First-principles data

Formula, Symmetry, Case, Theory, Remark, Result, experiment
monoclinic AuCu2AsSe3S, "Cm, monoclinic", uniaxially strained by +1.5% along [001], DFT-PBE, -, volume 22.8 A^3/atom, -
trigonal Au2CuIn3, "P-3m1, trigonal", -, DFT-PBE, -, E_form -0.17 eV/atom, -
tetragonal BaCuPbO4, "I4mm, tetragonal", -, DFT (LDA), -, density of states within about 0.2 eV of the Fermi energy 0.395 states/eV per atom, -
tetragonal PbSnSTe, "P4/mmm, tetragonal", -, PET-OMat-S (machine-learned potential), -, GH 21.88 GPa; Young's modulus E in the Hill approximation 56.67 GPa; second-order elastic constant C11 76.31 GPa; second-order elastic constant C12 50.18 GPa; second-order elastic constant C13 13.60 GPa; second-order elastic constant C33 107.0 GPa, -
LiH, Fm-3m, -, HSE06@PBE, -, calculated E_gap 3.98 eV, -
GaTe, -, "sheet, +1.5% uniaxial strain in its plane, at right angles to a shortest lattice vector", WC, -, VBM depth below vacuum 5.25 eV, -
tetragonal MnFeCo6, "P4/mmm, tetragonal", at a pressure of 3 GPa, DFT-PBE, -, net magnetization 1.16 μB/atom, -
HgCdSe2, P3m1, at 4 GPa, DFT-PBE, -, unit-cell edge length a 4.293 Å; lattice constant c 7.020 Å; volumetric mass density 6.979 g/cc; mean NN distance 2.624 Å; shortest center-to-vertex distance in the Cd coordination polyhedron 2.617 Å; largest Cd–ligand distance in the first coordination shell 2.622 Å, -
rhombohedral Sc3InN4, "R-3m, rhombohedral", uniaxially strained by -0.75% along [1-100], PW91, -, "calculated direct gap Eg,dir 1.625 eV", -
rhombohedral CdTiN2, "R-3m, rhombohedral", "biaxial ε∥ = +0.8%, (0001) plane", DFT-PBEsol, -, calculated E_gap 0.84 eV, -
Rb4K2Fe2O5, C2/m, -, DFT-r2SCAN, -, net magnetization 0.00 μB/atom, -
orthorhombic Co3Au3Al2, "Fmmm, orthorhombic", -, PW91, -, density of states within about 0.2 eV of the Fermi energy 0.815 states/eV per atom; spin polarization near the Fermi level -71.10 %; largest local spin magnetic moment μ_spin 1.200 μ_B, -
trigonal GaAlSeS, "P3m1, trigonal", "biaxial ε∥ = +2.4%, (0001) plane", r2SCAN+D3(BJ), -, strain energy 10.61 meV/atom; mean in-plane stress (negative in compression) 2.989 GPa, -
CdAs2SnS6, -, 2D form, DFT-r2SCAN, -, VBM depth below vacuum 5.85 eV, -
hexagonal WN2, "P-6m2, hexagonal", uniaxially strained by +2% along [1-100], DFT-PBE, -, "lowest zone-centre optic mode frequency (negative when imaginary) 543.0 cm-1; orientationally averaged electronic relative permittivity εr,∞ 13.96; zero-frequency electronic refractive index (directional average) 3.737", -
ZrO2, Pca21, -, DFT-PBE, -, volume 11.6 A^3/atom, volume = 11.28 Å³/atom (diffraction)
rhombohedral CuBiF4, "R-3m, rhombohedral", at a pressure of 5 GPa, DFT-r2SCAN, -, me* 1.09 mₑ, -
Hf2SSe2Te, P3m1, P3m1 order with 10% unlike pairs, PBE+D3(BJ), -, volumetric mass density 7.590 g/cc; mean NN distance 2.655 Å; unit-cell edge length a 3.718 Å; lattice constant c 24.66 Å, -
trigonal Ga2NP, "P3m1, trigonal", -, DFT-r2SCAN, -, volume 15.6 A^3/atom, -
cubic Mg2Pb, "Fm-3m, cubic", -, PET-OMat-S (machine-learned potential), without LO-TO splitting, highest-frequency Γ mode without LO–TO splitting 194 cm-1, -
orthorhombic HfNb3O8, "Immm, orthorhombic", "biaxial ε∥ = +3.6%, (010) plane", DFT-r2SCAN, -, density of states within about 0.4 eV of the Fermi energy 0.424 states/eV per atom; strain energy 48.53 meV/atom; mean in-plane stress (negative in compression) 17.11 GPa, -
orthorhombic NiCoB2, "Pmn2_1, orthorhombic", -, DFT-PBE, -, E_form -0.32 eV/atom, -
tetragonal KCuMoN2, "P-4m2, tetragonal", -, BLYP, -, calculated E_gap 0.00 eV, -
AlBN2, P-4m2, -2.4% biaxial strain in the (001) plane, HSE06@PBE, -, "calculated direct gap Eg,dir 4.681 eV", -
Cu3Au-type PtNi3, -, in the PtCu3 lattice, DFT-PBEsol, -, compression modulus 180 GPa, -
TiSn2Se6, -, 2D form, DFT-HSE06, doubtful: the result may owe much to the strain of another method's geometry, conduction band minimum below the vacuum level 5.67 eV, -
tetragonal Pt5TlAs, "P4/mmm, tetragonal", -, DFT-r2SCAN, doubtful: it includes the strain energy of another functional's geometry, E_form -0.17 eV/atom, -
monoclinic Ge4SSe2Te, "Pm, monoclinic", uniaxially strained by +3% along [010], HSE06@PBE, -, calculated E_gap 0.86 eV, -
monoclinic Al4PAs3, "Cm, monoclinic", -, DFT-r2SCAN, -, mean distance d_avg of the 4 nearest atoms from the Al site 2.436 Å, -
cubic Al4MgZnS8, "F-43m, cubic", -, DFT-PBEsol, -, volumetric mass density 2.958 g/cc; mean NN distance 2.374 Å; unit-cell edge length a 10.06 Å; mean distance d_avg of the 6 nearest atoms from the Al site 2.415 Å, -
monoclinic Nb2W5, "C2/m, monoclinic", -, MACE-MPA-0 (machine-learned potential), -, "GH 120.1 GPa; Young's modulus E in the Hill approximation 320.6 GPa; Voigt-Reuss-Hill Poisson ratio ν_VRH 0.335; speed of sound (longitudinal, polycrystalline) 5.530 km/s; polycrystalline shear wave velocity 2.758 km/s; θD from elastic constants 361.1 K", -
BaSrNBr, R3m, -, HSE06@PBE, -, calculated E_gap 2.58 eV, -